Crystal, Space group, Case, Method, Calculated bandgap [eV], observed
hexagonal ZnTe, "P63mc, no. 186", -, DFT-r2SCAN, 1.95, "ZnTe (P63mc): band gap = 2.3 eV (nanostructure, micro-photoluminescence of single nanowires at room temperature)"
(0 1 0)-oriented monoclinic GaAlN2 surface, "Cm, no. 8", 7.9 Å film, PBE+D3(BJ), 2.07, -
cubic K2TaNbO6, "Fm-3m, no. 225", -, HSE06@PBE, 3.57, KTa0.5Nb0.5O3 (alloy): band gap = 3.6 eV
trigonal GeSSe, "P3m1, no. 156", "isolated sheet, 1 layer", DFT-HSE06, 0.76, -
orthorhombic ScVSi2, "Pmc21, no. 26", -, DFT (LDA), 0.00, -
wurtzite CdTe, P63mc, "(10-10) surface, 12.1 Å film", DFT (LDA), 1.03, "CdTe (P63mc): band gap = 1.47 eV (film, UV-Vis absorption)"
Ru2GeSi, -, "(100)-oriented slab, about 10 Å thick, with Pb for the outermost Ge", DFT-r2SCAN, 0.00, -
(0 1 0)-oriented orthorhombic WMo3 surface, "Cmmm, no. 65", 11.1 Å film, DFT-PBEsol, 0.00, -
Ga2TeSe, P63mc, "sheet, 3 layers", HSE06@PBE, 1.32, "GaTe0.5Se0.5 (alloy, monoclinic, C2/m): band gap = 1.8 eV (nanostructure, photoluminescence)"
(1 0 0)-oriented tetragonal LaPt2Si2 surface, "P4/nmm, no. 129", 4.3 Å film, DFT-PBE, 0.00, "bulk LaPt2Si2 (CaBe2Ge2 type, P4/nmm): band gap = 0 eV (a metal, no gap)"
(11-20)-oriented hexagonal HfNbC2 surface, "P-6m2, no. 187", 6.4 Å film, DFT-PBE, 0.00, -
tetragonal SrPbHfTiO6, "I-4, no. 82", -, LDA+U, 2.79, -